When BaLu$_{2}$Zr (11$\bar{2}$0) (P$\bar{6}$m2) (6.9 Å film) is calculated with DFT (PBE), the mean density of states in a window of roughly ±0.2 eV centred on E$_{F}$ is 1.351 states/eV per atom.

When alpha-aluminum (1 1 0) (7.1 Å film) is calculated with DFT (PBE), the workfunction is 3.99 eV. Measurements on it find a work function of 4.28 eV (fcc, (110) face).

We ran r²SCAN+D3(BJ)-ATM on InGaS$_{3}$ (11$\bar{2}$0) (R3c) (9.5 Å film) and found that its calculated lowest direct band-gap energy E$_{dir}$ is 1.502 eV. Experiment gives bulk InGaS3 (P61) a band gap of 2.73 eV (imaging spectroscopic ellipsometry).

When anti-rutile dititanium nitride (1 0 0) (9.8 Å film) is calculated with DFT (PBE), the mean density of states in a window of roughly ±0.2 eV centred on E$_{F}$ is 1.027 states/eV per atom.

We ran DFT (PBEsol) on InGa$_{2}$P$_{2}$As (0 1 0) (Cm) (4.0 Å film) and found that its ionization potential is 5.39 eV.

We ran DFT-LDA on a sheet of NbSnPtS$_{6}$ (remark: doubtful) and found that its workfunction is 5.24 eV.

When the (110) surface of TiNbRu2 (P4/mmm) (8.7 Å film) is calculated with DFT (PBE), the mean density of states in a window of roughly ±0.2 eV centred on E$_{F}$ is 0.748 states/eV per atom.

We ran r2SCAN meta-GGA on Sn$_{3}$Si (Fmm2) and found that its mean nearest-neighbour (NN) distance of tin for a coordination number of 4 is 2.764 angstrom.

When ZrCuSiAs (P4/nmm) is calculated with PET-MAD-S 1.6 (machine-learned potential), the heat of formation is -0.68 eV atom⁻¹.

We ran DFT (PBEsol) on Al substituting for Ga in Ga4AsN3 (P-43m) (1 in 16) and found that its lattice constant a is 4.793 angstrom, its average distance from the impurity site to the 4 nearest atoms is 2.035 angstrom and its volume change per atom is -0.378 %.

We ran r2SCAN meta-GGA on TiMoN2 (P3m1) and found that its lattice constant a is 2.870 angstrom and its c-axis length is 11.07 angstrom.

We ran DFT (PBEsol) on a substitutional Bi impurity at the Pb site (Bi$_{Pb}$) (site 3 of 5) in Pb$_{5}$Zr$_{3}$Ti$_{2}$O$_{15}$ (PZT 60/40) (Cm) (1 in 5) and found that its calculated largest eigenvalue gap in the neighborhood of the Fermi level is 2.086 eV and its calculated electronic gap between occupied and empty levels is 0.000 eV.

We ran DFT (PBE) on Nb$_{3}$NiZn (1 1 0) (I4mm) (9.3 Å film) and found that its calculated energy band gap is 0.00 eV.

When MgAu2TiGe2 (R3m) is calculated with DFT (PBEsol), the bulk modulus is 108 GPa.

When a neutral missing In atom (v$_{In}$) (site 1 of 5) in In$_{5}$As$_{3}$Sb$_{2}$ (Cm) (30-atom cell) is calculated with DFT (PBEsol), the mean radial shift ⟨Δr⟩ of the defect's first neighbours (negative if inward) is -0.656 angstrom and the greatest distance moved by any host atom is 2.314 angstrom.

When ZrTa (Cmmm) is calculated with r²SCAN+D3(BJ)-ATM+SOC, the total density of states (TDOS) at E$_{F}$ is 1.595 states/eV per atom and the ⟨v$_{F}$⟩ is 4.157 10⁵ m/s.

When a substitutional S impurity at the P site (S$_{P}$) in Nb$_{2}$CP MAX phase (1 in 8) is calculated with r2SCAN meta-GGA, the mean density of states in a window of roughly ±0.4 eV centred on E$_{F}$ is 0.351 states/eV per atom.

When c-boron arsenide is calculated with PET-OMAD-S (machine-learned potential), the bulk modulus is 134 GPa. Measurements on it find a bulk modulus of 148 GPa (zinc blende).

When Hf$_{2}$TiN$_{3}$ (Immm) is calculated with PET-MAD-S 1.6 (machine-learned potential), the heat of formation is -1.93 eV atom⁻¹.

When a sheet of AlBCO (P3m1) (1 layer) is calculated with rev-vdW-DF2, the energy of cleavage is 0.41 J/m^2.

We ran DFT-LDA on TiPtSiGe (Pmn2$_{1}$) and found that its mean density of states in a window of roughly ±0.2 eV centred on E$_{F}$ is 0.412 states/eV per atom.

When a substitutional S impurity at the Cl site (S$_{Cl}$) in Cs$_{4}$ZnCl$_{6}$ (Im$\bar{3}$m) (1 in 18) is calculated with DFT (PBEsol), the net μ$_{spin}$ per cell is 1.002 Bohr magnetons and the maximum spin magnetic moment on a single atom is 0.467 Bohr magnetons.

We ran SevenNet-0 (machine-learned potential) on Cs$_{2}$ZnBr$_{4}$ (cesium tetrabromozincate) (Pnma) and found that its heat of formation is -1.60 eV atom⁻¹.

We ran rev-vdW-DF2 on a substitutional Nb impurity at the Ta site (Nb$_{Ta}$) in HfTaSe$_{4}$ (P$\bar{3}$m1) (1 in 4) and found that its lattice constant a is 3.606 angstrom, its c-axis length is 12.37 angstrom, its average distance from the impurity site to the 6 nearest atoms is 2.638 angstrom and its volume change per atom is -0.025 %.